Computed values

At the r²SCAN level, Ir2LaB2N (Fmmm) shows a volume per atom of 12.8 Å³ per atom.

At the DFT-LDA level, BiAuLiCs (Ama2) shows a volume per atom of 33.2 Å³ per atom.

According to MACE-MPA-0 (machine-learned potential), RhNi2Sn (P4/mmm) has a volume per atom of 13.8 Å³ per atom.

Experimentally, YCuP2 (Cmme) has a volume of 17.13 Å³/atom (diffraction). According to GGA-PBEsol, YCuP2 (I-4m2) has a volume per atom of 17.1 Å³ per atom.

According to TM, bismuth oxytelluride (I4/mmm) (uniaxial strain ε = +2% along [001]) has a volume per atom of 20.2 Å³ per atom.

At the MS0 level, Ga4CdSb4S (R3m) shows a volume per atom of 28.1 Å³ per atom.

According to r²SCAN, CdHgZn4S2Te4 (C222) has a volume per atom of 27.3 Å³ per atom.

At the SOGGA level, PtRuZrSc (F-43m) (under biaxial strain of +1% in the (001) plane) shows a volume per atom of 16.9 Å³ per atom.

At the PET-OMat-S (machine-learned potential) level, GaIn2AsSb2 (P-4m2) shows a volume per atom of 32.0 Å³ per atom.

According to HSE, Ni2BaP2 (I4/mmm) (P = 1.5 GPa) (remark: doubtful: it relaxed to a cell whose proportions differ from the given one's by over 8%) has a volume per atom of 18.2 Å³ per atom.

According to SG4, PtZrGeSi (Pmn2_1) has a volume per atom of 16.3 Å³ per atom.

At the r²SCAN level, β-Nb2C (P-31m) shows a volume per atom of 14.0 Å³ per atom.

Measurements on Au2O3 (Fdd2) find a volume of 12.95 Å³/atom (diffraction). At the HSE level, Au2O3 (Fdd2) shows a volume per atom of 13.3 Å³ per atom.

According to HSE, InAl3P3Sb (P3m1) has a volume per atom of 23.8 Å³ per atom.

At the r²SCAN level, full-Heusler Fe2TiGe (Fm-3m) shows a volume per atom of 11.8 Å³ per atom.

According to HSE, SnCdPbMgTe4 (P2/m) has a volume per atom of 30.3 Å³ per atom.